Simulation summary

## 3C-SiC
r2SCAN meta-GGA results
volume: 10 Å³/atom
observed: volume 10.35 Å³/atom (diffraction)

## CsCd4As3 (space group C2/m, No. 12)
PET-OMAD-S (machine-learned potential) results
volume: 27 Å³/atom
observed: CsCd4As3 (P4/mmm): volume 27.29 Å³/atom (200 K, diffraction)

## Rh (space group Fm-3m)
GGA-PBE results
volume: 14 Å³/atom
observed: volume 13.75 Å³/atom (diffraction)

## Sn3S5Se (space group R3)
PET-OMat-S+D3(BJ) (machine-learned potential) results
volume: 23 Å³/atom

## BiSbSTe2 (space group R3m, No. 160)
PBE+D3(BJ) results
volume: 29 Å³/atom

## InGaPSb (space group R3m, No. 160)
GGA-PBEsol results
volume: 27 Å³/atom

## InGaSb2 (space group P3m1, No. 156)
PBE+D3(BJ) results
volume: 32 Å³/atom

## LaYC2I2 (space group Cm, No. 8)
PBE+D3(BJ) results
volume: 26 Å³/atom

## IrNiGeSi (space group Pmm2, No. 25)
GGA-PBEsol results
volume: 13 Å³/atom

## δ1-MoN
RPBE results
volume: 10 Å³/atom
observed: MoN (P63mc): volume 10.01 Å³/atom (diffraction)

## beta-ZrSi
GGA-PBEsol results
volume: 17 Å³/atom
observed: volume 17.49 Å³/atom (diffraction)

## Li2N2S5O (space group C2, No. 5)
DFT-LDA results
volume: 15 Å³/atom